{"formula": "BaAgFeAs2", "sg": "F222, #22", "xc": "GGA-PBE", "magnetization M [μB per atom]": 0.0}
{"formula": "FeCoNi", "sg": "P3m1, #156", "xc": "r²SCAN", "magnetization M [μB per atom]": 1.7, "measured": "Fe0.333Co0.333Ni0.333 (alloy, Fm-3m): saturation moment per atom = 1.702 μB (5 K, SQUID magnetometry)"}
{"formula": "TiN", "sg": "I4/mmm", "xc": "r²SCAN+rVV10", "magnetization M [μB per atom]": 0.2}
{"formula": "Pd2CoNi", "sg": "Fm-3m, #225", "case": "at 6 GPa", "xc": "SCAN", "magnetization M [μB per atom]": 0.9}
{"formula": "Mn2FePt9", "sg": "P4/mmm, #123", "xc": "r²SCAN+rVV10", "magnetization M [μB per atom]": 1.2}
{"formula": "Ba2MnReSb4", "sg": "I-4m2, #119", "case": "+1.5% uniaxial strain along [110], other dimensions held", "xc": "GGA-PBE", "magnetization M [μB per atom]": 0.3}
{"formula": "Sr3Ni2MoO9", "sg": "P63/mmc, #194", "xc": "r²SCAN", "magnetization M [μB per atom]": 0.1}
{"formula": "Mn3Ni3GeP2", "sg": "P-6", "xc": "DFT-LDA", "magnetization M [μB per atom]": 0.9}
{"formula": "spinel ZnCr2S4", "sg": "Fd-3m", "xc": "HSEsol", "magnetization M [μB per atom]": 0.9, "measured": "saturation moment per atom = 0.8571 μB (single crystal, in a saturating field, 1.5 K, pulsed-field magnetisation)"}
{"formula": "Ni3BP", "sg": "Cmcm, #63", "xc": "GGA-PBE", "magnetization M [μB per atom]": 0.0}
{"formula": "Fe3Co2", "sg": "Fmmm, #69", "xc": "GGA-PBEsol", "magnetization M [μB per atom]": 2.1}
{"formula": "Co3Ga2Sn2", "sg": "Cm, #8", "xc": "GGA-PBE", "magnetization M [μB per atom]": 0.3}
{"formula": "Heusler Co2MnSi", "sg": "Fm-3m, #225", "xc": "AM05", "magnetization M [μB per atom]": 1.2, "measured": "saturation moment per atom = 1.225 μB"}
{"formula": "AgFe6VO12", "sg": "P-1, #2", "xc": "r²SCAN", "magnetization M [μB per atom]": 0.0}
{"formula": "ordered Sr0.5Ca0.5RuO3", "sg": "I-42m, #121", "xc": "GGA-PBEsol", "magnetization M [μB per atom]": 0.3}
{"formula": "rutile VO2", "case": "-2% uniaxial strain along [100]", "xc": "DFT-LDA", "magnetization M [μB per atom]": 0.3}
{"formula": "Cu3V2FeO6", "sg": "C2/m", "xc": "r²SCAN", "magnetization M [μB per atom]": 0.0}
{"formula": "V6O7F5", "sg": "Amm2", "case": "Amm2 order with 60% unlike pairs", "xc": "r²SCAN", "magnetization M [μB per atom]": 0.6}
{"formula": "AuFeOS", "sg": "R3m", "case": "+1.2% biaxial strain in the (0001) plane", "xc": "rev-vdW-DF2", "magnetization M [μB per atom]": 0.5}
{"formula": "Ni2FeMo", "sg": "P4/mmm", "xc": "PW91", "magnetization M [μB per atom]": 0.9}
{"formula": "H2InFeO4", "sg": "Pm, #6", "xc": "PBE+U", "magnetization M [μB per atom]": 0.0}
{"formula": "LiMgPdSn-type RuFeCoSi", "xc": "GGA-PBEsol", "magnetization M [μB per atom]": 1.1, "measured": "saturation moment per atom = 1.2 μB (5 K, isothermal magnetisation)"}
{"formula": "B2 PtMn", "sg": "Pm-3m, #221", "case": "at 10 GPa", "xc": "GGA-PBEsol", "magnetization M [μB per atom]": 2.1}
{"formula": "SrFeNO2", "sg": "P4/mmm, #123", "xc": "r²SCAN", "magnetization M [μB per atom]": 0.5}